According to PBE, TiTaRu2 (space group P4/mmm) has an elastic Debye temperature θD of 349.5 K.

According to r2SCAN, CuO (copper oxide) (space group P42/mmc) has an elastic Debye temperature θD of 293.9 K. In the lab, CuO (C2/c) shows a Debye temperature of 390 K (calorimetric, low-temperature heat capacity).

At the PET-OMAD-S+D3(BJ) (machine-learned potential) level, Al3PAsSb (space group Imm2) shows an elastic Debye temperature θD of 348.3 K.

At the PBEsol level, YAl4N5 (yttrium aluminum nitride) (space group I4/mmm) shows an elastic Debye temperature θD of 902.7 K.

At the PBEsol level, alpha′-FeCo shows an elastic Debye temperature θD of 504.5 K.

At the PBE level, Li2MgSb (space group P4/mmm) (on the lattice of Li2MgBi) shows an elastic Debye temperature θD of 329.3 K.

According to PBE, TaNbP2 (space group Pmm2) has an elastic Debye temperature θD of 491.0 K.

At the GFN1-xTB (tight binding) level, Ga4P2AsSb (space group Pmm2) shows an elastic Debye temperature θD of 300.3 K.

At the PBE level, Ca3AsSb (space group Pmm2) shows an elastic Debye temperature θD of 189.8 K.

At the LDA level, MnCrAl2 (space group Fm-3m) shows an elastic Debye temperature θD of 541.5 K.

At the rigid-ion Morse (force field) level, Mg4Zn3O7 (space group R3m) shows an elastic Debye temperature θD of 711.2 K.

According to r2SCAN, Ti2N2O (space group Cmc21) has an elastic Debye temperature θD of 436.2 K.

At the PET-OMat-S (machine-learned potential) level, WN (space group P63/mmc) shows an elastic Debye temperature θD of 437.4 K.

According to LDA, intermetallic ZrTiCo2Bi2 (space group P-4m2) has an elastic Debye temperature θD of 310.2 K.

According to r2SCAN, CaMg2Sb2 (calcium magnesium antimonide) (space group P-3m1) has an elastic Debye temperature θD of 297.0 K.

According to PBE, MnSnO4 (manganese tin oxide) (space group Cmmm) has an elastic Debye temperature θD of 571.1 K.